Computed values

r2SCAN gives VFeSi (space group P-62m) a volume of 12 Å³/atom.
r2SCAN+U predicts that the indium molybdenum oxide InMoO4 (space group Cmmm, orthorhombic) has a bulk modulus of 209 GPa.
r2SCAN gives Nb4Ge2C (space group Fd-3m, cubic) a net moment of 0.0 μB/atom.
r2SCAN gives the erbium indium selenide Er3InSe2 (space group Immm, orthorhombic) a bulk modulus of 72 GPa.
r2SCAN+rVV10 gives the calcium cadmium arsenide Ca2CdAs2 (space group Cm, monoclinic) a shear modulus of 34 GPa and a Young's modulus of 85 GPa.
In the lab, CuP2 (P21/c) shows a volume of 16.14 Å³/atom (diffraction). r2SCAN+rVV10 predicts that the copper phosphide CuP2 (space group P21/c, monoclinic) has a volume of 16 Å³/atom.
DD-r2SCANH predicts that the samarium erbium oxide Sm3ErO6 (space group R-3, rhombohedral) (remark: 4f levels left out) has an excess of the least direct gap over the band gap by DD-r2SCANH of 0.00 eV.
r2SCAN gives intermetallic Cs3K7Au2 (space group Cmmm, orthorhombic) a volume of 69 Å³/atom.
r2SCAN+rVV10 predicts that the (10-1) surface of Ag8Cd3AuGe4Te12Se4 (space group Cm) has a surface energy of 0.4 J/m2.
r2SCAN predicts that a S interstitial in calcium ruthenium boride CaRu2B2 (space group I4/mmm, tetragonal) has a binding energy of one added S atom of 0.42 eV, a volume that one added S atom takes up of 14.3 Å³ and a change of the cell's net moment with one S atom added of 0.00 μB.
r2SCAN+rVV10 gives the titanium tantalum sulfide TiTa4S10 (space group C2/m, monoclinic) a volume of 19 Å³/atom.
r2SCAN with independent particles and r2SCANh's gap, where absorption reaches 1 per μm predicts that the magnesium cadmium tin sulfide Mg8Cd15SnS24 (space group P1, triclinic) (gap: own, wavelength: 589, thickness: 500) (remark: by direct transitions alone, 0.45 eV above the indirect gap) has a photon energy at which absorption reaches 1 per μm of 2.21 eV.